crystal, space group, case, functional, result, lab value
tetragonal CaIn2Se4, "I-4, tetragonal", -, AM05+U, CBM effective mass 0.20 mₑ, -
Zr4HfO10, Immm, -, r²SCAN+D3(BJ)-ATM, formation energy -3.73 eV per atom, -
La4YLuO9, Cm, -0.5% biaxial strain in the (100) plane, GGA-PBEsol, longest Y bond length in the first coordination shell 2.243 Å; out-of-plane strain ε⊥ for the (100) orientation 0.586 %, -
tetragonal SnCdS2, "P4/mmm, tetragonal", +1% [100] uniaxial strain, GGA-PBEsol, V/N 21.6 A^3/atom, -
rhombohedral Be6GdAu3Al, "R-3c, rhombohedral", -, PBE+U, V/N 14.6 A^3/atom, -
CsAu, Pm-3m, -, LDA, V/N 33.4 A^3/atom, volume 38.71 Å³/atom (diffraction)
HfNb3O8, Immm, -, GGA-PBEsol, V/N 11.9 A^3/atom, -
Pd, Fm-3m, -, GGA-PBEsol, C44 76.21 GPa, "C44 71.37 GPa (single crystal, 293 K, ultrasonic)"